First-principles data

Q: What does DFT (PBEsol) give for α-WSi2 (-1.2% biaxial strain in the (001) plane)?
A: The average volume per atom is 13 Å3/atom.
In experiments on unstrained WSi2 (I4/mmm), the volume is 13.48 Å³/atom (diffraction).

Task: estimate the DFT (PBEsol) result for CoAg intermetallic (R-3m, No. 166) (spins alternating (10-11) planes).
Answer: density of states N(E) averaged over approximately EF ± 0.4 eV 1.552 states/eV per atom, maximum atom-resolved spin moment 1.510 Bohr magnetons and relative energy (reference: run with ferromagnetic initial moments) 174.3 meV per Co atom

Q: What does PET-OMat-S (machine-learned potential) give for CoNiSi (cobalt nickel silicide) (F-43m, No. 216)?
A: The average volume per atom is 13 Å3/atom.

Q: What does DFT (PBE) give for SnGe3O8 (P3m1)?
A: The CBM effective mass is 0.30 m_e.

Q: What does MACE-MPA-0 (machine-learned potential) give for TaW2 intermetallic (Fmmm, No. 69) (-2.4% uniaxial strain along [001])?
A: The average volume per atom is 17 Å3/atom.

Task: estimate the PET-MAD-S 1.6 (machine-learned potential) result for ordered AlP0.5As0.5 (Cm, No. 8).
Answer: shear modulus (VRH average) 43.68 GPa and Hill Young's modulus EH 109.2 GPa

Task: estimate the DFT (PBEsol) result for ordered AlP0.25As0.5Sb0.25 (R3m, No. 160) (+1% uniaxial strain along [0001]).
Answer: strain energy per atom 0.863 meV/atom and uniaxial stress σ (positive in tension) 1.199 GPa

Task: estimate the DFT (PBE) result for AgAlTe2 (silver aluminum telluride) (P-3m1, No. 164) (-1.5% biaxial strain in the (0001) plane).
Answer: density of states N(E) averaged over approximately EF ± 0.2 eV 0.180 states/eV per atom, mean Fermi velocity ⟨vF⟩ 5.193 10⁵ m/s, strain energy per atom 3.046 meV/atom and mean biaxial stress (tension positive) -1.269 GPa

Q: What does DFT (PBE) give for YSc4N5 (yttrium scandium nitride) (Immm, No. 71)?
A: The longest N–neighbour distance in the first coordination sphere is 2.377 Å.

Q: What does PET-OMAD-S (machine-learned potential) give for ScInAlN3 (scandium indium aluminum nitride) (P-3m1, No. 164) (P-3m1 order with 17% unlike pairs)?
A: The shear modulus (VRH average) is 130.0 GPa, the Hill Young's modulus EH is 320.8 GPa, the C11 is 391.8 GPa, the C12 is 123.6 GPa, the C13 is 86.22 GPa and the C33 is 434.7 GPa.

Q: What does DFT-LDA give for InBN2 (P3m1, No. 156) (remark: without LO-TO splitting)?
A: The top zone-centre optical mode is 1160 1/cm.

Task: estimate the DFT (PBEsol) result for CoNiAl2 intermetallic (Pm, No. 6).
Answer: net spin moment 0.1 μ_B/atom